First-principles data

K2B2Se7 (P-1), neutral B vacancy, 44-atom cell by HISS => calculated max. energy gap near EF 1.441 eV, calculated energy of the lowest unoccupied state relative to the highest occupied state 1.441 eV, M_tot per cell 1 Bohr magnetons, highest spin magnetic moment among all atomic sites 0.350 Bohr magnetons
Cu2SnS3 (Cmc21) by r2SCAN => V/N 20.0 Å^3/atom; vs experiment: Cu2SnS3 (Cc): volume = 20.11 Å³/atom (diffraction)
Rb2PdBr2ClI (Amm2) by r2SCAN => V/N 38.2 Å^3/atom
ZrNi6Si4 (P-6m2), Ge substituting for Si (6-fold site), 25% Ge by MGGAC (remark: doubtful: the average over energy may be far from the value at the Fermi level itself, and can even change the other way) => N(E) within ~0.4 eV of EF 0.488 states/eV per atom
tetragonal Al₂Ag₄La (100) (#139), film thickness 7.0 Å by r²SCAN+SOC => calculated band gap 0.00 eV
L12 CrPt3 (Pm-3m), In substituting for Cr, 1 in 8 by PBEsol => N(E) within ~0.4 eV of EF 1.062 states/eV per atom, spin polarization near the Fermi level 57.73 %, highest spin magnetic moment among all atomic sites 2.774 Bohr magnetons
monoclinic Ga₄CaO₇ (#15), Hg_Ga center (site 2 of 2), 1/8 substitution by PBEsol => M_tot per cell 1 Bohr magnetons, highest spin magnetic moment among all atomic sites 0.336 Bohr magnetons
tetragonal ordered In₀.₇₅Al₀.₂₅As (#121), Te_As center, 1/16 substitution by r2SCAN => ΔE_sub 0.88 eV
LiNbO3-type ULiO₃ (112̄0), film thickness 8.1 Å by PBEsol => ionisation energy 3.49 eV
orthorhombic SnIn₃Cu₄ (#25), Ga_In center (site 2 of 3), 1/12 substitution by AM05 => N(E) within ~0.4 eV of EF 0.301 states/eV per atom
DyFe4Si2 (P42/mnm) by PBEsol => V/N 12.8 Å^3/atom
chalcopyrite-type CuPN₂, Ru_Cu center, x_Ru = 6.25% by HSE06 (remark: doubtful) => calculated max. energy gap near EF 1.401 eV
orthorhombic Bi₂YLa₃Sb₂ (#65) by PBEsol => formation energy per atom -1.12 eV atom⁻¹
orthorhombic CdPb₃SSe₃ (#44) by optB88-vdW => hole effective mass (harmonic mean over directions) 0.239 m_0
cubic AlCuPt (#216) by EAM (force field) => V/N 15.6 Å^3/atom
cubic NiFeSr₂O₆ (#225), Va_Fe× center, 40-atom host supercell by HSE06 => N(E) within ~0.4 eV of EF 0.199 states/eV per atom, spin polarization near the Fermi level -31.10 %, highest spin magnetic moment among all atomic sites 3.210 Bohr magnetons
tetragonal In₂PtZr (#123) by r2SCAN => lattice parameter a 3.275 Å, lattice parameter c 7.388 Å, density 10.81 g/cm³, average distance from each atom to its closest neighbor 2.898 Å, average distance from Pt to its 8 nearest neighbors 2.829 Å
monoclinic Sr₂BaTeS₂ (#9) by PBEsol => hole effective mass (harmonic mean over directions) 0.481 m_0, modulus of rigidity (Hill average) 25.32 GPa, VRH-averaged elastic modulus E 63.40 GPa, maximum phonon frequency at Γ (simulation cell) 231.1 1/cm, mixing enthalpy with respect to C2/c BaSr₂S₃ and C2/c BaSr₂Te₃ 45.23 meV/atom, νH 0.252
orthorhombic copper germanium sulfide (100) (#44), film thickness 3.7 Å by HSE06 => calculated band gap 1.93 eV; vs experiment: bulk Cu2GeS3 (Cc): band gap = 1.59 eV (exciton photoluminescence)
triclinic In₆P₃As₂Sb (#1), Ge_As center, 1/6 substitution by WC (remark: doubtful: it includes the strain energy of another functional's geometry) => ΔE_sub 1.14 eV
CuSr₂Ge₂, thin (010)-oriented layer, thickness: approx. 9 Å, indexing: ordered cell, substitution: Ba for outermost Sr by PBEsol => work function Φ 2.74 eV
A15 niobium-tin, Ni_Sn center, 1/8 substitution by HSE06 => ΔE_sub 1.80 eV
tetragonal Al₄Fe₅Si (#123), Va_Si× center, 40-atom host supercell by rMS-RPBEl => N(E) within ~0.4 eV of EF 0.823 states/eV per atom, spin polarization near the Fermi level -61.59 %, M_tot per cell 14.79 Bohr magnetons, highest spin magnetic moment among all atomic sites 0.937 Bohr magnetons
parkerite-type Bi₂Rh₃Se₂, P_Se center, x_P = 25% by BLYP => N(E) within ~0.4 eV of EF 0.498 states/eV per atom